Simulation summary

DFT (r2SCAN) run on Ag5Y (P4/mmm, tetragonal) finished: density ρ = 8.930 g cm⁻³, average distance from each atom to its closest neighbor = 2.907 Å, cell length a = 3.507 Å, lattice constant c = 9.498 Å, d_avg (Ag site to first-shell neighbours) = 3.011 Å
r2SCAN+D3(BJ) run on BiAsSe (C2/m, monoclinic), at 0.5 GPa finished: volume per atom = 27.1 Å^3/atom
PET-OMat-S (machine-learned potential) run on NbAgCo4 (F-43m, cubic) finished: B_0 = 170 GPa
HSE06+D3 run on GeF4 (I-43m, cubic) (remark: without LO-TO splitting) finished: highest-frequency Γ mode without LO–TO splitting = 758 cm^-1
rVV10 run on ZrSSe (P21/m), +1.5% biaxial strain in the (100) plane finished: calculated bandgap = 0.53 eV; vs experimental value: unstrained ZrSSe (alloy, P-3m1): band gap 1.32 eV (optical absorption)
hybrid DFT (HSE06) run on AlN, [0001] axis strained uniaxially by -2% finished: calculated smallest direct gap = 5.596 eV; vs experimental value: unstrained AlN (P63mc): band gap 6.28 eV
DFT-LDA run on CsAgOsO4 (I-4) finished: reciprocal of the direction-averaged inverse hole effective mass = 2.821 m_0
MACE-MPA-0 (machine-learned potential) run on V2MoPd (P4/nmm, tetragonal) finished: Hill shear modulus = 61.49 GPa, Young's modulus (Voigt–Reuss–Hill average) = 168.4 GPa, elastic stiffness coefficient c11 = 324.7 GPa, elastic stiffness coefficient c12 = 158.9 GPa, elastic stiffness coefficient c13 = 163.1 GPa, elastic stiffness coefficient c33 = 317.9 GPa
DFT-LDA run on In2SnSb (R3m) finished: calculated bandgap = 0.00 eV
mBEEF run on K2SnHfSe4 (P2/m, monoclinic) finished: volume per atom = 28.5 Å^3/atom
DFT (r2SCAN) run on TiNbRu3Al (Amm2, orthorhombic) finished: near-Fermi-level density of states (DOS, window half-width ≈ 0.2 eV) = 0.176 states/eV per atom, Drude plasma energy ħω_p averaged over directions = 3.049 eV, orientation-averaged ρλ product = 30.45 10⁻¹⁶ Ω m²
OFR2 run on Ge3C (P-4m2, tetragonal) (remark: doubtful: it includes the strain energy of another functional's geometry) finished: enthalpy of mixing ΔH_mix with respect to pure Fd-3m germanium and Fd-3m carbon = 484.8 meV per atom